Simulation summary

BaAg2Ge2, (100) film, about 9 Å thick by GGA-PBEsol → length of lattice vector a 4.562 Å, lattice constant b 10.63 Å, mean nearest-neighbor separation 2.720 Å, vertical height h between the lowest and highest atoms 7.064 Å
hexagonal tantalum heminitride (P3̄1m, #162), F dopant on a N site (site 1 of 2), 1 in 9 by r²SCAN → length of lattice vector a 5.304 Å, c 4.978 Å, ⟨d⟩ from the doped site to its 6 NNs 2.261 Å, ΔV/V (per-atom volumes) 1.473 %
NaScPb2O6 (R3) by r²SCAN → length of lattice vector a 5.586 Å, c 14.74 Å
calcium metavanadate (C2/m, #12), Ti dopant on a vanadium site, 1 in 6 by GGA-PBEsol → length of lattice vector a 10.66 Å, lattice constant b 3.632 Å, c 7.206 Å, ⟨d⟩ from the doped site to its 5 NNs 1.890 Å, ΔV/V (per-atom volumes) 1.322 %
Fe₃CoNi₁₂ (P4/mmm, #123), Cu dopant on a Ni site (site 1 of 5), 8.33% Cu by r²SCAN → length of lattice vector a 3.537 Å, ⟨d⟩ from the doped site to its 12 NNs 2.493 Å, ΔV/V (per-atom volumes) 0.707 %
Sr₂SbSnAs (P1̄, #2), Si dopant on an As site, 1 in 6 by r²SCAN → length of lattice vector a 4.535 Å, lattice constant b 7.160 Å, c 11.27 Å, ⟨d⟩ from the doped site to its 6 NNs 3.034 Å, ΔV/V (per-atom volumes) 0.388 %
NaAuI₃ (C2/m, #12) by r²SCAN → length of lattice vector a 12.11 Å, lattice constant b 8.285 Å, c 7.965 Å, theoretical density 5.346 g/cm^3, mean nearest-neighbor separation 2.751 Å, angle β between the conventional lattice vectors a and c 111.0 °
Ga₂B₅P₆Sb (R3m, #160) by r²SCAN → length of lattice vector a 3.463 Å, c 60.26 Å
WV₂O₆ (P4₂/mnm, #136), Ir dopant on a vanadium site, 1 in 8 by r²SCAN → length of lattice vector a 4.644 Å, c 8.826 Å, ⟨d⟩ from the doped site to its 6 NNs 2.025 Å, ΔV/V (per-atom volumes) 0.541 %
In₃Ga₂As₂Sb₃ (R3m, #160), Ge dopant on an As site (next to 4 In), 1 in 8 by r²SCAN → length of lattice vector a 4.379 Å, c 54.03 Å, ⟨d⟩ from the doped site to its 4 NNs 2.603 Å, ΔV/V (per-atom volumes) -0.232 %
MgAl₄O₇ (C2/c, #15), Zn dopant on an Al site (site 2 of 2), 1 in 16 by r²SCAN → length of lattice vector a 12.36 Å, lattice constant b 8.697 Å, c 5.290 Å, ⟨d⟩ from the doped site to its 4 NNs 1.907 Å, ΔV/V (per-atom volumes) 0.954 %
Ag₇In₂Ga₂Sn (Cmmm, #65), Cd dopant on an Ag site (next to 8 Ag and 4 Sn), 1 in 14 by r²SCAN → length of lattice vector a 5.815 Å, lattice constant b 6.215 Å, c 13.04 Å, ⟨d⟩ from the doped site to its 12 NNs 3.031 Å, ΔV/V (per-atom volumes) 0.989 %
lithium niobate-type magnesium metatitanate, Mn dopant on a Ti site, 1 in 8 by HSE → length of lattice vector a 5.047 Å, c 13.63 Å, ⟨d⟩ from the doped site to its 3 NNs 1.844 Å, ΔV/V (per-atom volumes) -1.021 %
AuSnSb (R3), Pt substituting for Au (site 1 of 3), 1 in 12 by r²SCAN → length of lattice vector a 6.839 Å, c 16.87 Å, ⟨d⟩ from the doped site to its 7 NNs 2.760 Å, ΔV/V (per-atom volumes) -0.648 %
olivine cobalt(III) phosphate, As dopant on a P site, 12.5% As by HSE (remark: not the ground state) → length of lattice vector a 9.646 Å, lattice constant b 5.899 Å, c 4.839 Å, ⟨d⟩ from the doped site to its 4 NNs 1.680 Å, ΔV/V (per-atom volumes) 1.056 %
CuAuO₂ (I4₁22, #98), Pb dopant on an Au site, 1 in 8 by r²SCAN → length of lattice vector a 4.418 Å, c 10.65 Å, ⟨d⟩ from the doped site to its 4 NNs 2.360 Å, ΔV/V (per-atom volumes) 1.664 %
In₅Ga₃P₅Sb₃ (P1, #1) by r²SCAN → length of lattice vector a 4.217 Å, lattice constant b 7.312 Å, c 14.52 Å
ScInAl, (11-20) film, about 14 Å thick by GGA-PBEsol → length of lattice vector a 3.209 Å, lattice constant b 8.026 Å, mean nearest-neighbor separation 2.827 Å, vertical height h between the lowest and highest atoms 12.14 Å
Ru₃Sn₇ (Im3̄m, #229) by r²SCAN → length of lattice vector a 9.398 Å [measured: a = 9.35 Å (D8f)]
thorium nitride chloride (P4/nmm, #129) by r²SCAN → length of lattice vector a 4.089 Å, c 7.008 Å [measured: a = 4.097, c = 6.895 Å]
Li₃TbBi₂ (P3̄m1, #164) by GGA-PBEsol → length of lattice vector a 4.625 Å, c 7.201 Å, theoretical density 7.441 g/cm^3, mean nearest-neighbor separation 2.862 Å, smallest interatomic separation 2.770 Å [measured: a = 4.617, c = 7.309 Å (200 K, diffraction)]
Ga₂AlAs₃ (P3m1, #156), Zn dopant on an Al site (site 2 of 2), 1 in 6 by r²SCAN → length of lattice vector a 4.009 Å, c 19.60 Å, ⟨d⟩ from the doped site to its 4 NNs 2.444 Å, ΔV/V (per-atom volumes) -0.232 %
LuRhSn (P6̄2m, #189) by r²SCAN → length of lattice vector a 7.539 Å, c 3.661 Å, theoretical density 10.96 g/cm^3, mean nearest-neighbor separation 2.811 Å, smallest interatomic separation 2.721 Å [measured: a = 7.529, c = 3.646 Å (Fe2P type, X-ray diffraction)]
PtNi₇Ge₈ (Cm, #8) by r²SCAN → length of lattice vector a 10.74 Å, lattice constant b 6.960 Å, c 5.871 Å